Within r2SCAN+SOC, electron carriers in PdSnSe4 [C2/m] (remark: The undoped crystal's own electrons and holes change the coefficient by 10 μV/K or more up to 10¹⁹ per cm³ at 300 K, up to 10²⁰ at 600 K and up to 10²⁰ at 900 K, and the second set's often at heavier doping and lower temperature too. Those values hang on the gap, and on giving electrons and holes the same relaxation time. r2SCAN usually makes a gap too narrow. HSE06 gives these bands a gap of 0.32 eV) is found to have a Seebeck coefficient (1e+18 cm⁻³ doping, 300 K) of -64 μV/K, a Seebeck coefficient (1e+19 cm⁻³ doping, 300 K) of -297 μV/K, a Seebeck coefficient (1e+20 cm⁻³ doping, 300 K) of -190 μV/K and a Seebeck coefficient (1e+21 cm⁻³ doping, 300 K) of -77 μV/K.
Within r²SCAN, LaMnOTe2 [C2/m] (at 300 K) is found to have a median mean free path of heat carriers of 16 nm, a thermal-conductivity-weighted median phonon group velocity of 1.7 km s⁻¹ and a thermal-conductivity-weighted median phonon lifetime of 9.1 ps.
Within r²SCAN, AgCuGa2O4 [P-6m2] is found to have a n (E ⊥ c) of 2.418 and a refractive index nc (E ∥ c) of 2.227.
Within r²SCAN, Y3O3Se [R-3] is found to have a highest longitudinal-optic (LO) polar mode frequency of 554 cm⁻¹.
Within HSE06+SOC, electron carriers in Cd4TeSe3 [R3m] is found to have a peak thermoelectric power factor per relaxation time at 300 K of 1.3 ×10¹⁰ W/(m K² s), a peak thermoelectric power factor per relaxation time at 600 K of 3.5 ×10¹⁰ W/(m K² s) and a peak thermoelectric power factor per relaxation time at 900 K of 6.3 ×10¹⁰ W/(m K² s).
GeP2Se6 [R3] (at 600 K) was studied in r2SCAN+rVV10, where its median group velocity vg of the heat carriers in the most thermally resistive direction equals 1.3 km s⁻¹ and its median lifetime of the phonons responsible for heat conduction along the hardest heat-flow direction equals 14 ps.
Gd2Ni2O5 [P4/mmm] was studied in r2SCAN+U (remark: has imaginary modes), where its largest imaginary phonon frequency equals -231 cm⁻¹, its phonon cutoff frequency equals 751 cm⁻¹ and its maximum longitudinal phonon frequency at the Gamma point equals 730 cm⁻¹.
CuAu-ordered CuInS2 [P-4m2] was studied in r²SCAN, where its average static dielectric constant equals 12.2, its average polar phonon energy equals 33 meV and its mean energy of the phonon modes ⟨Eph⟩ equals 23 meV. Measurements on CuInS2 (I-42d) find a static permittivity of 10.2 (4.2 K, exciton series in photoluminescence).